DFT results

Compound	Space group	Case	Method	Remark	Result	expt.
molybdenum(III) bromide	No. 59	-	r²SCAN+rVV10	-	unit cell dimension a 6.129 angstrom; b lattice parameter 11.39 angstrom; unit cell dimension c 6.584 angstrom	a = 6.077, b = 11.442, c = 6.605 Å (X-ray diffraction, on the paper's own axes)
(11-20) Sc2BiS surface	No. 166	t_film = 3.8 Å	r²SCAN	-	E_vac − EF 3.63 eV	-
Ba2SrRuO5	Immm	-	r²SCAN	-	mean density of states in a window of roughly ±0.4 eV centred on EF 0.312 states/eV per atom; spin polarization near the Fermi level -33.56 %; largest single-site spin moment (m_max) 0.758 Bohr magnetons	-
Ti3Ta2NbGeSi2	No. 38	-	r²SCAN	-	formation enthalpy -0.64 eV per atom	-
(11-20) ordered KPbAs0.5Sb0.5 surface	No. 156	t_film = 4.4 Å	LDA	-	calculated Eg 0.71 eV	-
BaNiCu2	No. 166	palladium-for-copper substitution, 1/16 substitution	LDA	-	mean density of states in a window of roughly ±0.4 eV centred on EF 0.617 states/eV per atom	-
Ba2Sr3In5Sn	No. 187	neutral antisite tin on the indium sublattice (10-fold site), simulation box of 33 atoms	r²SCAN	-	mean density of states in a window of roughly ±0.4 eV centred on EF 0.360 states/eV per atom	-
(11-20) Ti2In surface	No. 194	t_film = 4.7 Å	HSE	-	mean density of states in a window of roughly ±0.2 eV centred on EF 1.149 states/eV per atom	-
(010) ordered NbW0.5Mo1.5 surface	No. 65	t_film = 13.5 Å	GGA-PBEsol	-	surface formation energy 3.06 J m-2	-
(010) RhAsTe surface	No. 14	t_film = 9.3 Å	GGA-PBEsol	-	E_vac − EF 4.78 eV	-
Ga2Se3	I41md	-	HSE	-	unit cell dimension a 7.138 angstrom; unit cell dimension c 11.20 angstrom	-
Sn4Si3Ge5	P3m1	neutral Ge vacancy (next to 3 Si and 1 Sn), 36-atom cell, from the pure elements	MS1	doubtful: it includes the strain energy of another functional's geometry	energy of formation 1.94 eV	-